Simulation summary

When a 2D sheet of Ge$_4$NH$_4$Cl is calculated with PBEsol, the energy of formation is 0.2 eV per atom.
When cubic ordered In$_{0.75}$Ga$_{0.25}$As [P-43m, No. 215] is calculated with PBE+D3, the energy of formation is -0.3 eV per atom.
When NaLiMn2S4 [Pmm2] (+1% biaxial strain in the (001) plane) is calculated with SevenNet-l3i5 (machine-learned potential) (remark: not the ground state), the volume is 18 Å³ per atom.
We ran r2SCAN on Pb2Se2VO8Cl [P21] (at 6 GPa) and found that its longest distance from O to its first shell of neighbours is 1.957 Å and its change in volume is -8.911 %.
When cubic perovskite rubidium manganese trifluoride [Pm-3m, No. 221] (ε_[110] = +3%, uniaxial) is calculated with PBE, the net moment is 0.0 μB per atom.
We ran PET-MAD-S 1.6+D3(BJ) (machine-learned potential) on cubic ordered Ge$_{2.5}$Si$_{0.5}$N$_4$ [F-43m, No. 216] ((001) in-plane biaxial strain of -1%) and found that its volume is 9 Å³ per atom.
We ran PW91 on orthorhombic Ge$_2$N$_2$O [Cmc2$_1$, No. 36] ((001) in-plane biaxial strain of +0.5%) and found that its hole mass (harmonic mean over directions) is 1.545 m_e.
When tetragonal LaBi$_2$O$_4$Cl [P4/mmm, No. 123] is calculated with r2SCAN, the volume is 18 Å³ per atom.
We ran PBE on wurtzite magnesium telluride and found that its volume is 34 Å³ per atom. As measured, it has a volume of 32.42 Å³/atom (diffraction).
When orthorhombic ordered Hf$_{0.5}$Zr$_{0.5}$O$_2$ [Cmmm, No. 65] ((001) in-plane biaxial strain of +1%) is calculated with SevenNet-l3i5 (machine-learned potential), the energy relative to the unstrained cell is 2.596 meV/atom and the mean in-plane stress, positive in tension is 3.159 GPa.
When tetragonal Fe-Co-Pt compound Fe$_2$Co$_3$Pt$_3$ [P-4m2, No. 115] (in the Fe$_2$Co$_3$Ni$_3$ lattice) is calculated with LAK, the density of states within about 0.2 eV of the Fermi level is 0.445 states/eV per atom, the spin polarisation near the Fermi level is -49.59 % and the largest spin moment on one atom is 3.079 μB.
When tetragonal Sn$_4$ZnSe$_5$ (tin zinc selenide) [I4/mmm, No. 139] is calculated with PET-OMAD-S (machine-learned potential), the volume is 25 Å³ per atom.